Simulation summary

Task: estimate the PBE result for a neutral Si vacancy defect (Vac_Si) (site 2 of 2) in monoclinic Si2GeN4 in P21/m, monoclinic (28-atom supercell).
Answer: computed largest gap near E_F 2.692 eV and computed E_gap (HOMO-LUMO) 0.000 eV

Task: estimate the PBE result for orthorhombic Sn2GeSiO8 in Cmm2, orthorhombic.
Answer: computed largest gap near E_F 1.510 eV and computed E_gap (HOMO-LUMO) 1.510 eV

Q: What does LDA give for rhombohedral CrSiTe3 in R-3, rhombohedral?
A: The computed largest gap near E_F is 0.222 eV and the computed E_gap (HOMO-LUMO) is 0.222 eV.
In the lab, it shows a band gap of 0.4 eV (layered rhombohedral R-3, single crystal, 300 K, UV-visible absorption).

Task: estimate the LDA result for β-Si3N4.
Answer: computed largest gap near E_F 4.069 eV and computed E_gap (HOMO-LUMO) 4.069 eV
In experiments on Si3N4 (amorphous), the band gap is 5.0 eV (298 K).

Q: What does HSE06@PBE give for tetragonal K2PdCl4 in P4/mmm, tetragonal (remark: doubtful)?
A: The computed largest gap near E_F is 3.117 eV.
Measurements on it find an optical gap of 1.83 eV (single crystal, 8 K, optical absorption).

Q: What does B3LYP give for hexagonal Ti3MnO8 in P63mc, hexagonal?
A: The computed largest gap near E_F is 3.768 eV, the computed E_gap (HOMO-LUMO) is 3.768 eV and the maximum spin magnetic moment on a single atom is 2.956 μ_B.

Task: estimate the HSE06 result for a neutral Se vacancy defect (Vac_Se) (next to 3 Mo) in hexagonal ordered W0.5Mo0.5Se2 in P-6m2, hexagonal (24-atom supercell).
Answer: computed largest gap near E_F 0.637 eV and computed E_gap (HOMO-LUMO) 0.637 eV
In the lab, W0.5Mo0.5Se2 (monolayer, P63/mmc) shows an optical gap of 1.63 eV (monolayer, 12 K, photoluminescence).

Q: What does AM05 give for Sn substituting for Ga in GaN in Cmc21 (under -1.2% of biaxial strain in the (11-20) plane, 1 in 16)?
A: The computed largest gap near E_F is 1.659 eV and the computed E_gap (HOMO-LUMO) is 0.000 eV.
Experimentally, undoped GaN (phase not stated) has a band gap of 3.5 eV (300 K, direct, approximate).

Q: What does PBE give for a neutral Al vacancy defect (Vac_Al) in zinc-blende AlAs in F-43m, cubic (32-atom supercell) (remark: doubtful: the moment doesn't fit the electron count, so bands are partly filled on this k-mesh)?
A: The computed largest gap near E_F is 1.168 eV and the computed E_gap (HOMO-LUMO) is 0.000 eV.
Experiment gives undoped AlAs (cubic, F-43m) a band gap of 2.16 eV (indirect).

Q: What does rev-vdW-DF2 give for Al substituting for Sn in alpha-SnSe in Pnma (6.25% Al)?
A: The computed largest gap near E_F is 0.382 eV and the computed E_gap (HOMO-LUMO) is 0.000 eV.
Experimentally, undoped SnSe (Pnma) has a band gap of 0.9 eV (indirect).

Task: estimate the r2SCAN result for a neutral Si self-interstitial (Si_i) in 2H-Si (36-atom supercell).
Answer: computed largest gap near E_F 0.429 eV and computed E_gap (HOMO-LUMO) 0.000 eV
Experiment gives undoped Si (4-layer polytype, P63/mmc) a band gap of 1.2 eV (optical transmission).

Task: estimate the r2SCAN result for a neutral S vacancy defect (Vac_S) in rhombohedral PbSnSTe in R3m, rhombohedral (28-atom supercell).
Answer: computed largest gap near E_F 0.296 eV and computed E_gap (HOMO-LUMO) 0.271 eV

Task: estimate the GFN1-xTB (tight binding) result for gamma-CuI.
Answer: computed largest gap near E_F 2.677 eV and computed E_gap (HOMO-LUMO) 2.677 eV
When it is measured, the band gap is 2.95 eV (298 K).

Q: What does PBEsol give for a neutral Sc-on-Sb antisite in half-Heusler ScPtSb in F-43m (24-atom cell)?
A: The computed largest gap near E_F is 0.596 eV and the computed E_gap (HOMO-LUMO) is 0.000 eV.

Q: What does HSE06@PBE give for In4GaAlN6 in P3m1?
A: The computed largest gap near E_F is 1.262 eV and the computed E_gap (HOMO-LUMO) is 1.262 eV.

Task: estimate the r2SCAN result for Bi replacing Te (Bi_Te) (site 2 of 3) in trigonal ordered MoSe0.5Te1.5 in P3m1, trigonal (dopant: Bi, 8.33%).
Answer: computed largest gap near E_F 0.483 eV and computed E_gap (HOMO-LUMO) 0.000 eV

Task: estimate the vdW-DF-cx result for Ge replacing Al (Ge_Al) (site 5 of 7) in rhombohedral Al7P2As5 in R3m, rhombohedral (dopant: Ge, 4.76%).
Answer: computed largest gap near E_F 0.886 eV and computed E_gap (HOMO-LUMO) 0.000 eV

Task: estimate the LDA result for Sb replacing Ge (Sb_Ge) in tetragonal Si2CGe in I-42d, tetragonal (1 in every 8 substituted).
Answer: computed largest gap near E_F 0.212 eV and computed E_gap (HOMO-LUMO) 0.000 eV

Task: estimate the r2SCAN result for Ga replacing Zn (Ga_Zn) in orthorhombic ordered Mg0.5Zn0.5O in Pmc21, orthorhombic (dopant: Ga, 12.5%).
Answer: computed largest gap near E_F 2.495 eV and computed E_gap (HOMO-LUMO) 0.000 eV
Measurements on Mg0.5Zn0.5O (alloy) find a band gap of 4.5 eV (film).

Q: What does PBE+D3(BJ) give for a neutral Se vacancy defect (Vac_Se) (site 3 of 3) in a sheet of ordered As2S1.5Se1.5 (30-atom supercell)?
A: The computed largest gap near E_F is 0.992 eV and the computed E_gap (HOMO-LUMO) is 0.992 eV.

Q: What does PBE0@PBE give for a neutral O interstitial defect (O_i) in trigonal CdZn2S2Se in P3m1, trigonal (24-atom supercell)?
A: The computed largest gap near E_F is 2.518 eV and the computed E_gap (HOMO-LUMO) is 2.518 eV.

Task: estimate the HSE06+D3(BJ)-ATM result for a neutral B vacancy defect (Vac_B) in tetragonal BP in I-4m2, tetragonal (+1.5% biaxial strain in the (001) plane, 32-atom supercell) (remark: doubtful: the moment doesn't fit the electron count, so bands are partly filled on this k-mesh).
Answer: computed largest gap near E_F 0.539 eV, computed E_gap (HOMO-LUMO) 0.000 eV, total magnetization of the cell 0.750 μ_B and maximum spin magnetic moment on a single atom 0.057 μ_B
Experimentally, undoped BP (F-43m) has a band gap of 2.0 eV (300 K).

Task: estimate the r2SCAN+rVV10 result for Ba2HfZrO6 in Fm-3m.
Answer: computed largest gap near E_F 3.896 eV and computed E_gap (HOMO-LUMO) 3.896 eV

Q: What does r2SCAN give for a neutral As vacancy in Tl3AsSe2S in Cm (28-atom cell)?
A: The computed largest gap near E_F is 0.843 eV and the computed E_gap (HOMO-LUMO) is 0.000 eV.

Q: What does HSE06 give for Ga replacing Ge (Ga_Ge) in orthorhombic ordered Si0.5Ge0.5O2 in Pnc2, orthorhombic (1 in every 4 substituted)?
A: The computed largest gap near E_F is 4.217 eV, the computed E_gap (HOMO-LUMO) is 0.246 eV, the total magnetization of the cell is 0.998 μ_B and the maximum spin magnetic moment on a single atom is 0.246 μ_B.

Q: What does HSEsol give for triclinic In5GaP2As4 in P1, triclinic?
A: The computed largest gap near E_F is 0.251 eV and the computed E_gap (HOMO-LUMO) is 0.251 eV.

Task: estimate the LDA result for N substituting for O (next to 2 Al, 1 Ga and 1 Zn) in Zn2GaAl3O8 in R-3m (1 in 16).
Answer: computed largest gap near E_F 2.542 eV and computed E_gap (HOMO-LUMO) 0.000 eV

Task: estimate the HSE06 result for monoclinic HfS3 in P21/m, monoclinic (+1.5% biaxial strain in the (001) plane).
Answer: computed largest gap near E_F 2.018 eV and computed E_gap (HOMO-LUMO) 2.018 eV
In experiments on unstrained HfS3 (ZrSe3 type, P21/m), the optical gap is 1.95 eV (diffuse reflectance spectroscopy).

Task: estimate the r2SCANh result for ScBi2AlO6 in R3.
Answer: computed largest gap near E_F 4.055 eV and computed E_gap (HOMO-LUMO) 4.055 eV

Q: What does HSE06@PBE give for neutral antisite S on the Te sublattice (S_Te) in a sheet of WSTe (36-atom supercell)?
A: The computed largest gap near E_F is 1.691 eV and the computed E_gap (HOMO-LUMO) is 1.691 eV.

Q: What does PBE give for monoclinic In2Ga2AlP5 in Cm, monoclinic?
A: The computed largest gap near E_F is 1.390 eV and the computed E_gap (HOMO-LUMO) is 1.390 eV.

Q: What does PBE give for Si replacing As (Si_As) in hexagonal Tl3AsO4 in P63, hexagonal (1 in every 4 substituted)?
A: The computed largest gap near E_F is 2.487 eV and the computed E_gap (HOMO-LUMO) is 0.000 eV.